First-principles data

Within LDA, C14 ZrMn2 (space group P63/mmc) (spins ferromagnetic) is found to have a total magnetic moment per atom of 0.0 μB/atom.
HfZrS$_{2}$Se$_{2}$ (space group #6) (uniaxial strain ∥ [010]: +2.4%) was studied in PET-OMat-S+D3(BJ) (machine-learned potential), where its wavenumber of the lowest-lying optical phonon at the Brillouin zone centre (negative if imaginary) equals 67.34 cm⁻¹.
NaCl-type indium monoarsenide was studied in revPBE+D3(BJ) (remark: without LO-TO splitting), where its ω$_{max}$(Γ) equals 133 cm⁻¹. In experiments on InAs (F-43m), the highest zone-centre phonon is 215 cm⁻¹ (polycrystal, far-infrared reflectivity).
gamma-titanium monoaluminide (uniaxial strain ∥ [100]: -2%) was studied in PBEsol, where its mean atomic volume equals 16 A^3/atom.